| Formula | Symmetry | System | lab value | Method | Remark | Theoretical band gap Eg [eV] |
|---|---|---|---|---|---|---|
| Pb2Sn4CdHgTe8 | Fmmm | - | - | PBEsol | - | 0.00 |
| CsCrVCl6 | P312 | (11-20) surface, 12.4 Å film | - | HSE06 | - | 1.66 |
| KNaEuNbO5(100) slab | P4/nmm | 5.6 Å film | - | HSE06 | - | 3.62 |
| ZrTaC2 | C2/m | - | - | BLYP | - | 0.00 |
| Au4CuGa | Cmmm | - | - | r2SCAN+rVV10 | - | 0.00 |
| ScMoC2(11-20) slab | P63/mmc | 7.8 Å film | - | HSE06 | - | 0.00 |
| IrPt4Ni5(101) slab | P4/mmm | 10.6 Å film | - | PBEsol | - | 0.00 |
| Cs4Na4Tl4Bi3Sb | R3m | - | - | MVS | - | 0.79 |
| YRhAl4Ge2 | R-3m | - | - | HSE06 | - | 0.00 |
| La2Ni3Pd2Au2 | Fmm2 | - | - | MS-PBEl | - | 0.00 |
| Hg3Zn2SeTe4(010) slab | Imm2 | 4.4 Å film | - | HSE06 | - | 2.02 |
| SrPbH6 | R-3 | - | - | WC | - | 0.00 |
| NbNiGe(100) slab | Pnma | 9.4 Å film | - | HSE06 | - | 0.00 |
| ZrB12(001) slab | Fm-3m | 11.0 Å film | bulk ZrB12 (Fm-3m): band gap 0 eV (a metal, no gap) | MVS | - | 0.00 |
| WSTe | Pmma | two-dimensional (2D) nanosheet, 2 layers | - | rVV10 | - | 0.96 |
| inverse Heusler Mn2CoGa(110) slab | F-43m | 4.0 Å film | bulk Mn2CoGa (F-43m): band gap 0 eV (metallic, no gap) | HISS | - | 0.00 |
| RhSnTe | P21/c | - | - | PBEsol | doubtful: the gap is so narrow that the bands may be crossed or inverted | 0.07 |
| ordered InTe0.5Se0.5 | Cm | two-dimensional (2D) nanosheet, 2 layers | - | LDA | - | 0.98 |
| Y6BiSe5 | C2/m | - | - | HISS | - | 0.00 |
| Nb4W2Mo3 | P-3m1 | (11-20) surface, 9.0 Å film | - | HSE06 | - | 0.00 |
| RbLi2BiCl6(11-20) slab | R-3 | 9.9 Å film | - | HISS | - | 4.91 |
| KUF6 | R-3 | (11-20) surface, 3.8 Å film | - | HISS | - | 6.12 |
| ordered In0.5Ga0.5As | P-4m2 | - | In0.5Ga0.5As (alloy): band gap 0.8 eV (polycrystal, 100 K, direct, n = 5e16 to 2.5e18 cm-3, photoconductivity) | HISS | - | 0.97 |
| Hf2ZrNbN4(11-20) slab | P-6m2 | 7.7 Å film | - | MGGAC | - | 0.00 |